Computed values

Calculations on SnSi4C3Ge2 in Imm2 (-1% biaxial strain in the (100) plane) with GFN1-xTB (tight binding) yield a volume of 16 Å^3/atom. Calculations on CdY2S4 thiospinel with DFT (LDA) yield a volume of 24 Å^3/atom. Calculations on Al4Cu2Ag in R-3m (at 4 GPa) with DFT (PBEsol) yield a volume of 14 Å^3/atom. Calculations on Mo2S3 in P21/m (+0.5% uniaxial strain along [010]) with DFT (PBEsol) yield a volume of 16 Å^3/atom. As measured, unstrained Mo2S3 (P21/m) has a volume of 16.48 Å³/atom (diffraction). Calculations on AgCd3Sc8 in C2/m with PET-OMAD-S (machine-learned potential) yield a volume of 22 Å^3/atom. Calculations on Cu5Ir in R32 (-2.25% biaxial strain in the (10-10) plane) with r²SCAN+SOC yield a volume of 12 Å^3/atom. With DFT (PBEsol), we obtain for Al2Cu4NiTi in Pmmm (+1% biaxial strain in the (010) plane) a volume of 13 Å^3/atom. With HSE06+D3(BJ), we obtain for Pt2V2S6TeSe in P1 (spins ferromagnetic) a volume of 18 Å^3/atom. With MACE-MPA-0 (machine-learned potential), we obtain for Al4CoMgO8 in F-43m a volume of 10 Å^3/atom. Calculations on AlFeMn2Ta2 in Cmcm with DFT (PBEsol) yield a volume of 13 Å^3/atom. With DFT (r2SCAN), we obtain for NiV2 in I4/mmm a volume of 12 Å^3/atom. With SevenNet-l3i5 (machine-learned potential), we obtain for B20 RhGe a volume of 15 Å^3/atom. Measurements on RhGe (Pnma) find a volume of 15.01 Å³/atom (diffraction). Calculations on orthorhombic OsB2 with DFT (r2SCAN) yield a volume of 9 Å^3/atom. In the lab, it shows a volume of 9.14 Å³/atom (diffraction). With DFT (PBEsol), we obtain for AgSbSe in Pnma (+0.8% uniaxial strain along [001]) a volume of 29 Å^3/atom. Calculations on Pt4Fe2MoCu in P4/mmm with EAM (force field) yield a volume of 14 Å^3/atom. With PET-OMAD-S+D3(BJ) (machine-learned potential), we obtain for AlIn3O6 in R3 (at 9 GPa) a volume of 11 Å^3/atom.